Simulation summary

According to DD-RSH-CAM+SOC, GeO₂ (C2/m) has a theoretical lowest direct band-gap energy E_dir of 9.442 eV. In the lab, GeO2 (rutile, P42/mnm) shows a band gap of 4.68 eV (10 K, optical absorption).
According to hybrid DFT (HSE06), Cd₇MgS₄Se₄ (P3m1) has a theoretical lowest direct band-gap energy E_dir of 1.742 eV.
According to LDA (VWN), GeCl₃ (R3̄) (at 4 GPa) has a theoretical lowest direct band-gap energy E_dir of 3.539 eV.
At the DD-r2SCANH level, tellurite (TeO₂) (+0.8% uniaxial strain along [001]) shows a theoretical lowest direct band-gap energy E_dir of 4.114 eV. Experiment gives unstrained TeO2 (Pbca) an optical gap of 3.7 eV (optical absorption).